(110) B2 TiZn surface, 6.6 Å thick film
functional: optB88-vdW
surface energy: 1.94 J/m2

rhombohedral CGe2Si (R3m, No. 160), Mn at the Si position (Mn_Si), 1-in-7 replacement
functional: LDA
remark: doubtful
largest spin moment on one atom: 1.929 μB

trigonal magnesium germanium nitride (MgGeN2) (P3m1, No. 156)
functional: RPBE
calculated band gap: 0.00 eV
measured: MgGeN2 (Pna21): band gap = 4.28 eV (film, optical transmittance)

tetragonal Al2Cu3Ni3 (P-4m2, No. 115), Au at the Ni position (Au_Ni) (site 2 of 3), 1-in-12 replacement
functional: r²SCAN
density of states within about 0.4 eV of the Fermi level: 0.363 states/eV per atom

(001) rutile iridium(IV) oxide surface, 9.5 Å thick film
functional: PBEsol
work function: 5.06 eV

trigonal AlIn2N4Y (P3m1, No. 156), neutral missing In atom (v_In) (site 2 of 2), 32-atom supercell, +1.5% in-plane biaxial strain, (0001)-oriented in the ordered crystal's frame
functional: PBE
mean outward shift of the defect site's first shell of neighbours: 0.255 Å
largest shift of a host atom: 0.371 Å

monoclinic ordered Ge0.25Si0.75O2 (P2/m, No. 10), neutral missing Si atom (v_Si) (site 1 of 2), cell size N_atoms = 48
functional: PBEsol
remark: doubtful: the moment doesn't fit the electron count, so bands are partly filled on this k-mesh
net spin moment of the cell: 3.031 μB
largest spin moment on one atom: 0.368 μB

wurtzite MgTe (P63mc), (10-10) surface, 4.0 Å film
functional: HSE06@PBE
ionization energy: 6.30 eV

(100) orthorhombic CuNi2Sn surface (Ama2, No. 40), 6.5 Å thick film
functional: PBE
surface energy: 1.15 J/m2

trigonal Cl6CuLi5 (P3m1, No. 156), neutral missing Cl atom (v_Cl) (site 4 of 6), cell size N_atoms = 36
functional: vdW-DF
net spin moment of the cell: 1 μB
largest spin moment on one atom: 0.397 μB

rhombohedral Mn2O6SnTi (R3, No. 146), Sc at the Ti position (Sc_Ti), 1-in-4 replacement
functional: PBE
net spin moment of the cell: 0.982 μB
largest spin moment on one atom: 4.034 μB

Ti3Sn (Cmcm), (001) surface, 9.4 Å film
functional: r2SCAN+rVV10
density of states within about 0.2 eV of the Fermi level: 1.243 states/eV per atom

aluminium antimonide (AlSb), (110) surface plane, 6.5 Å thick film
functional: r²SCAN
electron affinity: 4.87 eV
measured: electron affinity = 3.65 eV (single crystal, (110) face, photoelectric threshold minus gap)

(100) orthorhombic ordered Zr0.5Ti0.5Si surface (Pmn21, No. 31), 3.7 Å thick film
functional: PBE
mean distance to the nearest neighbour: 2.522 Å
distance between the film's outermost nuclei: 2.115 Å
shortest distance between two atoms: 2.409 Å

trigonal Al2As3B (P3m1, No. 156), neutral As-on-Al antisite (As_Al) (site 2 of 2), cell size N_atoms = 24
functional: HSE06
calculated gap between filled and empty levels: 0.000 eV

(001) K2NiF4-type Ba2O4Ru surface, 6.7 Å thick film
functional: PBEsol
density of states within about 0.2 eV of the Fermi level: 0.600 states/eV per atom